DFT results

Within rev-vdW-DF2, Pb2Sn6Se5S3 [Cm] (remark: doubtful) is found to have a harmonic mean of the directional hole effective masses of 0.158 m_0.
Within r²SCAN, a neutral Hf vacancy in Be17Hf2 [R-3m] (38-atom host supercell) is found to have a mean outward relaxation of the nearest neighbours around the defect of -0.002 Å and a maximum host-atom displacement of 0.084 Å.
the ZrNiGe(100) surface [Pnma] (13.0 Å thick film) was studied in DFT-LDA, where its electron work function equals 4.69 eV.
CeCu2Si2 [I4/mmm] was studied in r²SCAN, where its cell volume per atom equals 16.1 A^3/atom. In the lab, CeCu2Si2 (I4/mmm) shows a volume of 16.59 Å³/atom (198 K, diffraction).
Within GGA-PBEsol, a Bi-on-Te substitution (next to 2 Hf and 1 Zr) in a sheet of HfZrS2Te2 (12.5% Bi-doped) is found to have an electronic DOS in a window of about ±0.4 eV centered on the Fermi energy of 0.305 states/eV per atom.
Li2In4Bi2Se3S [C2] was studied in PET-OMAD-S (machine-learned potential), where its cell volume per atom equals 28.8 A^3/atom.
FeRu3P4 [C2] was studied in HSE, where its cell volume per atom equals 13.1 A^3/atom.
Within r2SCAN+rVV10, the Ir2CoAl4(0001) surface [R-3m] (6.6 Å thick film) is found to have an electronic DOS in a window of about ±0.2 eV centered on the Fermi energy of 0.528 states/eV per atom.
A neutral Ti vacancy in Ti2TaSn [P4_2/mmc] (32-atom host supercell) was studied in GGA-PBEsol, where its electronic DOS in a window of about ±0.4 eV centered on the Fermi energy equals 1.304 states/eV per atom.
Within HSE, Sc2Ni6Si [P-3m1] is found to have an electronic DOS in a window of about ±0.2 eV centered on the Fermi energy of 0.338 states/eV per atom.
Within PET-MAD-S 1.6 (machine-learned potential), a neutral Hf-on-Nb antisite in HfZr2NbN4 [I-4m2] (32-atom supercell, elemental reference states) is found to have a defect formation enthalpy ΔHf of -1.77 eV.
The neutral Li self-interstitial in Li2SnI4 [P-1] (35-atom supercell, elemental reference states) was studied in SevenNet-0+D3(BJ) (machine-learned potential), where its defect formation enthalpy ΔHf equals -1.70 eV.
Within HSE, a Mn-on-vanadium substitution (12-fold site) in V3Mo3B4 [C2] (1 of 9 replaced) (remark: doubtful: it includes the strain energy of another functional's geometry) is found to have an energy of substitution of 1.14 eV.
A Cl-on-S substitution (next to 1 Cu, 1 Hf and 2 Sc) in ScCuHfS4 [Imma] (1 of 16 replaced) was studied in GGA-PBEsol, where its energy of substitution equals -0.24 eV.
A neutral Mg vacancy in MgRh2Al [Fm-3m] (32-atom cell, from the pure elements) was studied in DFT-LDA (remark: doubtful: it includes the strain energy of another functional's geometry), where its defect formation enthalpy ΔHf equals 3.34 eV.
the PbTi2O5(100) surface [Pmmn] (5.6 Å thick film) was studied in r²SCAN, where its surface energy σ equals 0.86 J m-2.
the Cu2ZnSiSSe3(010) surface [Cm] (15.4 Å thick film) was studied in TM (remark: doubtful: it includes the strain energy of another functional's geometry), where its surface energy σ equals 0.57 J m-2.
The neutral Ta self-interstitial in TlTaF6 [R-3m] (24-atom host supercell) was studied in HSE, where its computed widest gap in the density of states around EF equals 2.079 eV, its computed E_gap (HOMO-LUMO) equals 1.477 eV, its net magnetic moment of the simulation cell (spin only) equals 1 μ_B and its maximum site-projected spin moment equals 0.425 μ_B.
Within HSE, a Fe-on-Ru substitution in Ru2Co3Cu5 [P-6m2] (25% Fe-doped) is found to have an electronic DOS in a window of about ±0.4 eV centered on the Fermi energy of 0.354 states/eV per atom, a DOS spin polarization near EF of -22.09 %, a net magnetic moment of the simulation cell (spin only) of 18.7 μ_B and a maximum site-projected spin moment of 3.248 μ_B.
the Sc3RuGa2Al3(10-10) surface [P-62m] (11.4 Å thick film) was studied in HSEsol, where its computed E_gap equals 0.00 eV.
Within MACE-MPA-0 (machine-learned potential), the (100) surface of ScTaO4 [Pmn21] (5.9 Å film) is found to have a surface energy σ of 0.50 J m-2.
A Mn-on-Mg substitution in MgVO3 [Cmcm] (1 of 6 replaced) was studied in GGA-PBEsol, where its net magnetic moment of the simulation cell (spin only) equals 11 μ_B and its maximum site-projected spin moment equals 3.896 μ_B.
Within GGA-PBEsol, an Ag-on-Au substitution in AuCu2 [I4/mmm] (6.25% Ag-doped) is found to have an electronic DOS in a window of about ±0.4 eV centered on the Fermi energy of 0.312 states/eV per atom.
Within r²SCAN, the NaO4I(001) surface [C2/c] (5.9 Å thick film) is found to have an average nearest-neighbor distance of 1.880 Å, a film thickness (nucleus to nucleus) of 4.946 Å and a separation of the closest pair of atoms of 1.769 Å.